Calculated properties

GGA-PBEsol predicts that SrCu2GeS2Se2 [C2] has an effective mass of electrons of 0.38 mₑ. r²SCAN predicts that ScAl₅N₆ [No. 156] has a computed Eg of 3.38 eV. GGA-PBEsol gives Rb₂SiSe₃ [No. 2] an average high-frequency dielectric constant of 4.023 and a long-wavelength index of refraction (isotropic average) of 2.006. rVV10 gives TiGaSi [No. 63] (+1.6% uniaxial strain along [010], other dimensions held) a D(E) averaged from about 0.2 eV below to about 0.2 eV above EF of 0.537 states/eV per atom. r²SCAN gives β-silicon nitride [No. 176] (+3.38% shear strain between [0001] and [1-100]) a lowest optical phonon frequency at Γ (imaginary shown as negative) of 185.2 cm^-1, an average high-frequency dielectric constant of 4.010 and a long-wavelength index of refraction (isotropic average) of 2.002. When unstrained Si3N4 (P63/m) is measured, the electronic permittivity is 4. When unstrained Si3N4 (β, P63/m) is measured, the refractive index is 2.02 (single crystal, at 589 nm, in the basal plane, immersion). r²SCAN gives SrInAlSe₄ [No. 125] a crystal density of 4.463 g/cm3, a mean nearest-neighbour distance of 2.563 Å, an a-axis lattice constant of 7.853 Å, a cell length c of 6.580 Å and a mean nearest-neighbour (NN) distance of selenium for a coordination number of 2 of 2.508 Å. r²SCAN gives CsInBr₃ [No. 44] an a-axis lattice constant of 9.326 Å, a lattice parameter b of 14.79 Å, a cell length c of 6.521 Å, a crystal density of 3.600 g/cm3, a mean nearest-neighbour distance of 2.802 Å and a smallest first-neighbour distance of cesium of 3.654 Å. GGA-PBEsol gives CsRbSn₂F₆ [No. 38] a formation enthalpy of -2.51 eV/atom. GGA-PBEsol gives CaCuTeF [No. 129] a formation enthalpy of -1.87 eV/atom. r2SCAN+rVV10 gives V₂Mo₂SSe₇ [No. 156] an average volume per atom of 20.2 Å3/atom. r²SCAN predicts that AlSc₄Zr [No. 123] has a crystal density of 3.624 g/cm3, a mean nearest-neighbour distance of 3.076 Å, an a-axis lattice constant of 3.218 Å, a cell length c of 13.19 Å and a mean bond length between the Al site and its 12 nearest neighbours of 3.038 Å. r2SCAN+rVV10 gives ZrTiSi2 [Pmn21] a D(E) averaged from about 0.2 eV below to about 0.2 eV above EF of 0.270 states/eV per atom.